Calculated properties

Task: estimate the DFT-HSE06 result for triclinic Sr4Ca6PdIr3 (P1, No. 1).
Answer: calculated band-gap energy 0.00 eV

Task: estimate the M05 result for monoclinic ordered BaCu2Te0.25Se1.75 (Pm, No. 6).
Answer: calculated band-gap energy 2.54 eV

Q: What does DFT-HSE06 give for a thin film exposing the (100) face of Pd2Au2Bi (about 14 Å thick (on the ordered crystal's own axes), with Ag for the outermost Au)?
A: The calculated band-gap energy is 0.00 eV.

Q: What does DFT-HSE06 give for a thin film exposing the (010) face of Sc3Sb2Te (about 12 Å thick ({110} on the underlying cubic axes))?
A: The calculated band-gap energy is 0.00 eV.

Task: estimate the DFT-r2SCAN result for a (0001) film of Cu2Sn3 (about 8 Å thick, with Ag for the outermost Cu).
Answer: calculated band-gap energy 0.00 eV

Task: estimate the DFT-HSE06 result for monoclinic NiAg2Cu5 (Cm, No. 8).
Answer: calculated band-gap energy 0.00 eV

Q: What does revM06 give for triclinic CuInSnTe2Se2 (P1, No. 1)?
A: The calculated band-gap energy is 2.60 eV.

Measurements on GaAl2N3 (alloy, P63mc) find a band gap of 4.87 eV (film, optical transmittance and reflectance).
Task: estimate the DFT-HSE06 result for monoclinic GaAl2N3(100) (C2/m, No. 12) (18.5 Å film).
Answer: calculated band-gap energy 3.18 eV

Q: What does DFT-HSE06 give for tetragonal Zr5Fe4Co (P4/mmm, No. 123)?
A: The calculated band-gap energy is 0.00 eV.

Q: What does DFT-HSE06 give for orthorhombic Ba2SnBi2 (Cmc21, No. 36)?
A: The calculated band-gap energy is 0.28 eV.

Task: estimate the HISS result for tetragonal hafnium germanate (P-421m, No. 113).
Answer: calculated band-gap energy 5.46 eV

Measurements on bulk Au2Al (phase not stated) find a band gap of 0 eV (metallic, no gap).
Task: estimate the v2-sregTM result for the (001) surface of Au2Al (I41/amd) (17.1 Å film).
Answer: calculated band-gap energy 0.00 eV